Simulation summary

r2SCAN meta-GGA predicts that monoclinic SnSi₅Ge₆ (No. 6) has an average volume per atom of 22.4 Å³/atom.
DFT (PBEsol) gives D022 VNi₃ (ε_[001] = -0.5%, uniaxial) an average volume per atom of 10.7 Å³/atom. In the lab, unstrained VNi3 (I4/mmm) shows a volume of 11.31 Å³/atom (diffraction).
PET-OMAD-S (machine-learned potential) predicts that orthorhombic HAlO₂ (No. 31) (external pressure of 5 GPa) has an average volume per atom of 6.8 Å³/atom. In experiments on HAlO2 (Pmn21) at ambient pressure, the volume is 7.05 Å³/atom (diffraction).
MACE-MPA-0 (machine-learned potential) predicts that Ti2NiZn (P4/mmm) has an average volume per atom of 14.6 Å³/atom.
DFT (PBEsol) predicts that tetragonal LaYAl₂O₆ (No. 121) (ε_[001] = -1%, uniaxial) has an average volume per atom of 10.4 Å³/atom.
r2SCAN meta-GGA gives MnFeCo6 (Fm-3m) an average volume per atom of 11.3 Å³/atom.
DFT (PBEsol) gives orthorhombic ThOs₂B₂ (No. 70) ((010) in-plane biaxial strain of +1%) an average volume per atom of 15.1 Å³/atom.
DFT (PBE) predicts that cubic Ca₃ZnO₄ (No. 221) has an average volume per atom of 13.3 Å³/atom.
PET-OMat-S (machine-learned potential) gives monoclinic In₅N₂P₃ (No. 8) ((112̄0) in-plane biaxial strain of -2%) an average volume per atom of 21.6 Å³/atom.
EDIP (force field) gives 8H-SiC (P63mc) (-1.5% uniaxial strain along [0001]) an average volume per atom of 10.3 Å³/atom. In the lab, unstrained SiC (8-layer polytype, P63mc) shows a volume of 10.34 Å³/atom (diffraction).
r2SCAN meta-GGA predicts that PdAuSn2 (P-3m1) has an average volume per atom of 21.3 Å³/atom.
DFT (PBEsol) predicts that tetragonal Ni₂CuZn₃ (No. 123) ((110) in-plane biaxial strain of +1%) has an average volume per atom of 11.9 Å³/atom.
DFT (PBE) gives trigonal ZnPbSeTe (No. 156) an average volume per atom of 33.7 Å³/atom.
DFT (PBE) predicts that Ti6Co7Ga16 (Fm-3m) has an average volume per atom of 14.2 Å³/atom.
PET-OMat-S (machine-learned potential) predicts that trigonal Co₉Cu₅ (No. 156) ((0001) in-plane biaxial strain of -1.6%) has an average volume per atom of 10.9 Å³/atom.
DFT (PBEsol) predicts that orthorhombic FeCoPtNi (No. 47) (ε_[010] = +1.5%, uniaxial) has an average volume per atom of 12.0 Å³/atom.